DFT-r2SCAN gives Y<sub>3</sub>Cu<sub>4</sub>Si<sub>4</sub> (Immm, no. 71) a bulk modulus B of 114 GPa.

r2SCAN+U predicts that NiCr3(PO4)6 (P1) has a mean net atomic charge of Ni from Bader analysis of 1.65 e, a mean net atomic charge of Cr from Bader analysis of 2.26 e, a mean net atomic charge of P from Bader analysis of 3.90 e and a mean net atomic charge of O from Bader analysis of -1.33 e.

r2SCAN+rVV10 predicts that C<sub>14</sub>H<sub>20</sub>CoN<sub>10</sub>O<sub>8</sub> (P-1, no. 2) has an elastic constant C<sub>45</sub> of 1.0 GPa, an elastic constant C<sub>46</sub> of 1.4 GPa and an elastic constant C<sub>56</sub> of -2.0 GPa.

DFT-r2SCAN predicts that Ag<sub>2</sub>TiGeO<sub>5</sub> (Cmc2<sub>1</sub>, no. 36) has a density of states effective mass for electrons of 0.45 mₑ, an effective DOS N<sub>c</sub> (T = 300 K) of 7.6e+18 cm⁻³, a CB1–CB2 separation of 0.98 eV, an effective mass of holes of 2.6 mₑ, a m*<sub>DOS</sub>,h of 5.0 mₑ and an effective density of states in the valence band at 300 K of 2.8e+20 cm⁻³.

DFT-r2SCAN gives Zr4CSb2P (P-3m1) a density of states at the Fermi energy of 0.54 per eV per atom.

DFT-r2SCAN gives Ba<sub>2</sub>Pd<sub>6</sub>BiAs (R-3m, no. 166) an E<sub>f</sub> of -0.61 eV atom⁻¹.

DFT-r2SCAN gives SrLa<sub>3</sub>V<sub>4</sub>O<sub>16</sub> (P-4m2, no. 115) a calculated VBM–CBM gap of 0.00 eV.

DFT-r2SCAN gives Rb<sub>2</sub>BeO<sub>2</sub> (C2/m, no. 12) a V<sub>zz</sub> at the Be nucleus of 1.17 ×10²¹ V/m², an asymmetry parameter of the electric field gradient at Be of 0.51, a magnitude of C<sub>Q</sub>(Be) of 1.50 MHz and a frequency of the uppermost Be NQR line of 0.782 MHz.

DFT-r2SCAN gives PdPt<sub>6</sub>Zn<sub>5</sub> (Immm, no. 71) a volume-specific absorption cross-section σ<sub>abs</sub>/V of a small sphere in H₂O (400–700 nm) of 17 μm²/μm³ and a volume-specific absorption cross-section σ<sub>abs</sub>/V of a small sphere in H₂O (700–1350 nm) of 5.2 μm²/μm³.

r2SCAN+rVV10 gives Ag<sub>2</sub>HgSI<sub>2</sub> (Cmc2<sub>1</sub>, no. 36) a VB1–VB2 splitting of 0.04 eV.

DFT-HSE06 predicts that Ag<sub>3</sub>Mn<sub>3</sub>VS<sub>8</sub> (R-3m, no. 166) has a calculated VBM–CBM gap of 0.00 eV.

DFT-r2SCAN predicts that Ta<sub>11</sub>Nb<sub>5</sub> (Pm, no. 6) has a density of states at the Fermi energy of 1.29 per eV per atom.

DFT-r2SCAN gives La6NiRuIn2 (R-3) a La 5d orbital occupancy per atom of 2.1, a DOS-weighted average of E − E<sub>F</sub> over occupied La 5d states of -1.77 eV, a La 4f orbital occupancy per atom of 0.2, a DOS-weighted average of E − E<sub>F</sub> over occupied La 4f states of -1.63 eV, a Ni 3d orbital occupancy per atom of 8.8 and a DOS-weighted average of E − E<sub>F</sub> over occupied Ni 3d states of -2.77 eV.

r2SCAN+rVV10 gives Bi2Sn3Te6 (R-3m) a density of states effective mass for electrons of 0.64 mₑ, an effective DOS N<sub>c</sub> (T = 300 K) of 1.3e+19 cm⁻³, a CB1–CB2 separation of 0.07 eV, an effective mass of holes of 0.32 mₑ, a m*<sub>DOS</sub>,h of 0.32 mₑ and an effective density of states in the valence band at 300 K of 4.5e+18 cm⁻³.

DFT-HSE06 gives Tl<sub>2</sub>Pb(SeO<sub>4</sub>)<sub>2</sub> (R-3m, no. 166) a calculated VBM–CBM gap of 4.86 eV.

DFT-r2SCAN predicts that V<sub>3</sub>Mn<sub>2</sub>Ru (P4/mmm, no. 123) has a volume-specific absorption cross-section σ<sub>abs</sub>/V of a small sphere in H₂O (400–700 nm) of 10 μm²/μm³ and a volume-specific absorption cross-section σ<sub>abs</sub>/V of a small sphere in H₂O (700–1350 nm) of 4.5 μm²/μm³.

r2SCAN+U predicts that Cu<sub>3</sub>Ni<sub>4</sub>ZrO<sub>12</sub> (Im-3, no. 204) has a color coordinate L* of 53, a CIE 1976 a* coordinate of -2, a CIE b* of -3 and a C* value in CIELAB color space of 4.

r2SCAN+rVV10 gives Rb2Na2CeSe4 (C2/m) a formation energy relative to the convex hull of 55 meV/atom, a cohesive energy E<sub>c</sub> of 3.64 eV atom⁻¹ and a crystallographic density D<sub>x</sub> of 4.10 g/cm3.

DFT-r2SCAN predicts that Ba2Mg3F10 (C2/m) has an elastic constant C<sub>44</sub> of 46.6 GPa, an elastic constant C<sub>55</sub> of 34.3 GPa, an elastic constant C<sub>66</sub> of 42.1 GPa, an elastic constant C<sub>15</sub> of -3.1 GPa, an elastic constant C<sub>25</sub> of 2.7 GPa and an elastic constant C<sub>35</sub> of 7.1 GPa.

DFT-r2SCAN gives URhAl (P-62m, no. 189) a calculated VBM–CBM gap of 0.00 eV. In experiments on it, the band gap is 0 eV (a metal, no gap).

r2SCAN+rVV10 predicts that C<sub>13</sub>H<sub>9</sub>BF<sub>2</sub>N<sub>2</sub>S (Cc, no. 9) has a magnitude of C<sub>Q</sub>(S) of 25.8 MHz and a frequency of the uppermost S NQR line of 13.1 MHz.

DFT-r2SCAN predicts that Ba<sub>2</sub>CuGa<sub>3</sub>Ge<sub>4</sub> (P-4m2, no. 115) has a modulus of elasticity in shear of 24.6 GPa, an E of 64.9 GPa, a negative ratio of transverse to axial strain of 0.32, a crystallographic density D<sub>x</sub> of 6.32 g/cm3, a bulk modulus (K) of 59.8 GPa and an A<sub>U</sub> of 5.2.

DFT-r2SCAN gives Nb<sub>11</sub>Mo (Cmmm, no. 65) (remark: metallic, and in good metals electrons carry most of the heat) a bulk modulus divided by modulus of rigidity of 8.83, a longitudinal sound velocity v<sub>L</sub> of 4.89 km/s, a S-wave velocity V<sub>S</sub> of 1.53 km/s, a Debye velocity of 1.75 km/s, a Debye temperature of 199 K and a minimum lattice thermal conductivity of 0.65 W/m-K.

DFT-r2SCAN predicts that Ti<sub>8</sub>PtSn<sub>2</sub> (C2/m, no. 12) has an E<sub>f</sub> of -0.40 eV atom⁻¹.

DFT-r2SCAN predicts that Ca2Pb3(AsO4)3Cl (P63/m) has an average electron effective mass of 1.40 mₑ.

DFT-r2SCAN predicts that ErNiGa4 (Cmcm) has an Er 5d orbital occupancy per atom of 2.3, a DOS-weighted average of E − E<sub>F</sub> over occupied Er 5d states of -3.05 eV, a Ni 3d orbital occupancy per atom of 8.9, a DOS-weighted average of E − E<sub>F</sub> over occupied Ni 3d states of -2.46 eV, a Ga 4s orbital occupancy per atom of 1.1 and a DOS-weighted average of E − E<sub>F</sub> over occupied Ga 4s states of -6.72 eV.

DFT-r2SCAN gives Dy5(BO3)2F9 (C2/c) (remark: 4f levels left out) a formation energy relative to the convex hull of 12 meV/atom and a crystallographic density D<sub>x</sub> of 7.31 g/cm3.

DFT-r2SCAN predicts that Pd<sub>14</sub>InGa (P4/mmm, no. 123) has an E<sub>f</sub> of -0.24 eV atom⁻¹.

r2SCAN shifted to the HSE06 gap predicts that Li2HfS3 (C2/c) has a n(589 nm) at 3° from the a axis of 2.66, a refractive index at 589 nm for light polarized along b of 2.78 and a refractive index (589 nm, nearly ⊥ ab plane) of 2.85.

DFT-r2SCAN predicts that Mg<sub>3</sub>Rh<sub>4</sub>Si (R-3m, no. 166) has a modulus of elasticity in shear of 85.5 GPa, an E of 217 GPa, a negative ratio of transverse to axial strain of 0.27, a crystallographic density D<sub>x</sub> of 7.66 g/cm3, a bulk modulus (K) of 158 GPa and an A<sub>U</sub> of 0.03.

DFT-r2SCAN predicts that LaPtGeSi (Cmcm, no. 63) has a bulk modulus B of 114 GPa.

DFT-r2SCAN gives LaAu<sub>2</sub>Zn (Cmcm, no. 63) a mean net atomic charge of La from Bader analysis of 1.65 e, a mean net atomic charge of Au from Bader analysis of -0.93 e and a mean net atomic charge of Zn from Bader analysis of 0.22 e.